cubic HfRuCoGa (space group F-43m) by RPA@r2SCAN => formation energy -0.57 eV/atom
tetragonal Ba2TiS2Te2 (space group I4/mmm) by GGA-PBEsol => formation energy -1.64 eV/atom
rhombohedral Cr2MoFe (space group R-3m) by AM05 (remark: doubtful: it includes the strain energy of another functional's geometry) => formation energy 0.15 eV/atom
hexagonal ScVB4 (space group P6/mmm) by PET-MAD-S 1.6 (machine-learned potential) => formation energy -0.89 eV/atom
trigonal GaAsSiSe (space group P3m1) by r2SCAN+D3(BJ) => formation energy -0.37 eV/atom
tetragonal Ba2RuSnO6 (space group P4/mmm) by r²SCAN (remark: doubtful) => formation energy -2.22 eV/atom
monoclinic Li2In2S3Se (space group C2) by MS0 (remark: doubtful: it includes the strain energy of another functional's geometry) => formation energy -1.03 eV/atom
trigonal InAl3P3Sb (space group P3m1) by LAK => formation energy -0.47 eV/atom
LaAgCuGa3 (space group P-6m2) by SCAN+rVV10 (remark: doubtful: it includes the strain energy of another functional's geometry) => formation energy -0.46 eV/atom
cubic Y2PtAu (space group Fm-3m) by HSE (remark: doubtful: it includes the strain energy of another functional's geometry) => formation energy -1.12 eV/atom
orthorhombic Ni2CuAl (space group Pmmm) by WC => formation energy -0.36 eV/atom; vs observed: Ni2CuAl (alloy, Pm-3m): formation enthalpy -155.6 kJ/mol (high-temperature direct reaction calorimetry)
monoclinic Ba4Se3SI4 (space group C2) by HSE => formation energy -1.82 eV/atom
Ga3AlNAs3 (space group Cm) by HSE => formation energy -0.37 eV/atom
orthorhombic AlZrZnSn (space group Pmmm) by HSE (remark: doubtful: it includes the strain energy of another functional's geometry) => formation energy -0.34 eV/atom
CrAs2 (space group P63/mmc) by MS2 => formation energy 0.05 eV/atom
rhombohedral In4AlN2As3 (space group R3m) by HSE => formation energy 0.04 eV/atom
triclinic Cd2SiGePSbAs2 (space group P1) by SevenNet-l3i5 (machine-learned potential) => formation energy -0.08 eV/atom
monoclinic Sb2N4Se3S (space group Cm) by rVV10 => formation energy -0.08 eV/atom
MgCdZn2Te2Se2 (space group C2) by r²SCAN => formation energy -0.81 eV/atom
orthorhombic Hf2AlSiGe (space group Imm2) by optPBE-vdW => formation energy -0.51 eV/atom
triclinic In2SnS5 (space group P1) by HSE => formation energy -0.49 eV/atom
ZrRuFeGe (space group F-43m) by AM05 => formation energy -0.50 eV/atom
LaYRhNi (space group Amm2) by GGA-PBEsol => formation energy -0.53 eV/atom
cubic dizirconium carbide (space group Fd-3m) by r²SCAN => formation energy -0.79 eV/atom
tetragonal LaAuAlSi2 (space group I4mm) by SCAN+rVV10 => formation energy -0.67 eV/atom
ZrRhAu2 (space group P4/mmm) by HSE => formation energy -0.50 eV/atom
tetragonal Sr2CaZn3 (space group P4/mmm) by revTPSS => formation energy -0.10 eV/atom
tetragonal NaAlS2 (space group I-4m2) by WC (remark: doubtful: it includes the strain energy of another functional's geometry) => formation energy -1.17 eV/atom
Sn7Ge6PbSi2 (space group Pm) by SevenNet-l3i5 (machine-learned potential) => formation energy 0.09 eV/atom
orthorhombic CdHg2Se2Te (space group Cmc21) by PET-OMAD-S+D3(BJ) (machine-learned potential) => formation energy -0.19 eV/atom
Rb2NaAgTiSe4 (space group C222) by r²SCAN => formation energy -1.25 eV/atom
trigonal BaCaHg2Al2 (space group P-3m1) by r²SCAN => formation energy -0.46 eV/atom